Computed values

formula & space group & system & theory & remark & result & experimental value \\
\hline
Nb2ZrC & P6_3/mmc & - & r2SCAN+rVV10 & - & near-Fermi-level density of states (DOS, window half-width ≈ 0.2 eV) 0.947 states/eV per atom & - \\
Au2Cu & P-3m1 & (0001) biaxial strain, ε = +0.75% & GGA-PBEsol & - & near-Fermi-level density of states (DOS, window half-width ≈ 0.2 eV) 0.295 states/eV per atom; avg. Fermi velocity vF 11.09 10⁵ m/s & - \\
MnCoPd2 & Pmmm & +1% strain applied along the [001] axis & GGA-PBE & - & near-Fermi-level density of states (DOS, window half-width ≈ 0.2 eV) 0.840 states/eV per atom; avg. Fermi velocity vF 3.029 10⁵ m/s; spin polarization near EF -63.44 %; largest single-site spin moment (m_max) 3.636 Bohr magnetons; elastic strain energy 0.910 meV per atom; σ (uniaxial, tension positive) 1.874 GPa & - \\
CoIr2NiAl4 & I4mm & - & GGA-PBEsol & - & near-Fermi-level density of states (DOS, window half-width ≈ 0.2 eV) 0.381 states/eV per atom & - \\
RuCoNiSi6 & P3m1 & - & r2SCAN+rVV10 & - & near-Fermi-level density of states (DOS, window half-width ≈ 0.2 eV) 0.334 states/eV per atom & - \\
SnV2S6 & - & free-standing 2D crystal & WC & - & near-Fermi-level density of states (DOS, window half-width ≈ 0.2 eV) 0.726 states/eV per atom; spin polarization near EF 76.51 %; largest single-site spin moment (m_max) 0.955 Bohr magnetons & - \\
HfZrCN & P3m1 & -2.4% strain applied along the [1-100] axis & optB88-vdW & - & near-Fermi-level density of states (DOS, window half-width ≈ 0.2 eV) 0.306 states/eV per atom; avg. Fermi velocity vF 5.238 10⁵ m/s; elastic strain energy 9.406 meV per atom; σ (uniaxial, tension positive) -10.16 GPa & - \\
WTiS2Te2 & P-6m2 & - & DFT-LDA & - & near-Fermi-level density of states (DOS, window half-width ≈ 0.2 eV) 0.703 states/eV per atom; largest single-site spin moment (m_max) 0.000 Bohr magnetons & - \\
Ta2I & C2/m & - & r²SCAN & - & near-Fermi-level density of states (DOS, window half-width ≈ 0.2 eV) 0.808 states/eV per atom; avg. Fermi velocity vF 3.901 10⁵ m/s & - \\
rock-salt GeC & Fm-3m & - & GGA-PBE & - & near-Fermi-level density of states (DOS, window half-width ≈ 0.2 eV) 0.435 states/eV per atom; avg. Fermi velocity vF 6.959 10⁵ m/s; Hill shear modulus 106.3 GPa; Young's modulus E in the Hill approximation 261.8 GPa; C11 271.4 GPa; C12 108.2 GPa & - \\
ordered Nb0.5Ta0.5SSe & P3m1 & - & LDA (VWN) & - & near-Fermi-level density of states (DOS, window half-width ≈ 0.2 eV) 0.840 states/eV per atom & - \\
rutile VO2 & P42/mnm & - & GGA-PBE & - & near-Fermi-level density of states (DOS, window half-width ≈ 0.2 eV) 0.483 states/eV per atom; spin polarization near EF 90.91 %; largest single-site spin moment (m_max) 0.914 Bohr magnetons & - \\
C16 Zr2Fe & - & - & MS2 & - & near-Fermi-level density of states (DOS, window half-width ≈ 0.2 eV) 0.811 states/eV per atom & - \\
C15 CaPd2 & Fd-3m & at 1.5 gigapascals & AM05 & - & near-Fermi-level density of states (DOS, window half-width ≈ 0.2 eV) 0.553 states/eV per atom & - \\
In & I4_1/amd & - & r²SCAN & - & near-Fermi-level density of states (DOS, window half-width ≈ 0.2 eV) 0.509 states/eV per atom; avg. Fermi velocity vF 13.72 10⁵ m/s & - \\
TiTaNbN3 & P3m1 & at 20 gigapascals & WC & - & near-Fermi-level density of states (DOS, window half-width ≈ 0.2 eV) 0.384 states/eV per atom & - \\
Ti3Mo5 & C2/m & on the lattice of W3Mo5 & DFT-LDA & - & near-Fermi-level density of states (DOS, window half-width ≈ 0.2 eV) 1.097 states/eV per atom & - \\
LiPd2Sn & Fm-3m & - & GGA-PBEsol & - & near-Fermi-level density of states (DOS, window half-width ≈ 0.2 eV) 0.397 states/eV per atom; avg. Fermi velocity vF 8.640 10⁵ m/s & - \\
NbS2 & P-3m1 & - & GGA-PBE & - & near-Fermi-level density of states (DOS, window half-width ≈ 0.2 eV) 0.540 states/eV per atom; avg. Fermi velocity vF 4.866 10⁵ m/s & - \\
Mn6ZnSnC2 & P4/mmm & - & GGA-PBEsol & - & near-Fermi-level density of states (DOS, window half-width ≈ 0.2 eV) 0.803 states/eV per atom; spin polarization near EF -37.22 %; largest single-site spin moment (m_max) 1.742 Bohr magnetons & - \\
Ni2SeO & P4/mmm & at the lattice parameters of Ni2SO & GGA-PBEsol & - & near-Fermi-level density of states (DOS, window half-width ≈ 0.2 eV) 0.774 states/eV per atom; avg. Fermi velocity vF 5.028 10⁵ m/s; largest single-site spin moment (m_max) 0.000 Bohr magnetons & - \\
PdNiSi2 & P2_1 & - & GGA-PBE & - & near-Fermi-level density of states (DOS, window half-width ≈ 0.2 eV) 0.321 states/eV per atom & - \\
Pb2BiNbO6 & P4/mmm & - & revPBE & - & near-Fermi-level density of states (DOS, window half-width ≈ 0.2 eV) 0.219 states/eV per atom & - \\
γ′-Co4N & - & - & DFT-LDA & - & near-Fermi-level density of states (DOS, window half-width ≈ 0.2 eV) 1.389 states/eV per atom; spin polarization near EF -74.86 %; largest single-site spin moment (m_max) 1.865 Bohr magnetons & Co4N (Pm-3m): ordered moment = 1.75 μB (film, for Co, 17 K, polarised neutron reflectivity at 0.5 T) \\
Ti3Se4 & C2/m & - & GGA-PBEsol & - & near-Fermi-level density of states (DOS, window half-width ≈ 0.2 eV) 0.839 states/eV per atom; largest single-site spin moment (m_max) 0.001 Bohr magnetons & - \\
Hf2WTi2C5 & R3m & +2.25% uniaxial strain along [1-100] & GGA-PBEsol & - & near-Fermi-level density of states (DOS, window half-width ≈ 0.2 eV) 0.247 states/eV per atom; elastic strain energy 7.908 meV per atom; σ (uniaxial, tension positive) 10.39 GPa & - \\
FeCo2Ni4Au & Pmm2 & - & GGA-PBE & - & near-Fermi-level density of states (DOS, window half-width ≈ 0.2 eV) 0.984 states/eV per atom; spin polarization near EF -67.50 %; largest single-site spin moment (m_max) 2.679 Bohr magnetons & - \\
TaMoTe4 & P-6m2 & - & rev-vdW-DF2 & - & near-Fermi-level density of states (DOS, window half-width ≈ 0.2 eV) 0.560 states/eV per atom & - \\
TlGaBi2 & P4/mmm & on the lattice of TlInBi2 & PBE+SOC & - & near-Fermi-level density of states (DOS, window half-width ≈ 0.2 eV) 0.549 states/eV per atom & - \\
Co2NiSi6 & I4/mmm & +2% strain applied along the [100] axis & r²SCAN & - & near-Fermi-level density of states (DOS, window half-width ≈ 0.2 eV) 0.223 states/eV per atom; elastic strain energy 3.814 meV per atom; σ (uniaxial, tension positive) 4.793 GPa & - \\
ordered ZrS0.5SeTe0.5 & - & free-standing 2D crystal, in-plane strain: -1%, biaxial & GGA-PBE & doubtful & near-Fermi-level density of states (DOS, window half-width ≈ 0.2 eV) 0.155 states/eV per atom & - \\
GaAl2 & P-3m1 & (0001) biaxial strain, ε = +1.2% & r²SCAN & - & near-Fermi-level density of states (DOS, window half-width ≈ 0.2 eV) 0.354 states/eV per atom; avg. Fermi velocity vF 14.42 10⁵ m/s; elastic strain energy 1.787 meV per atom; direction-averaged in-plane stress σip (positive for tension) 0.711 GPa & - \\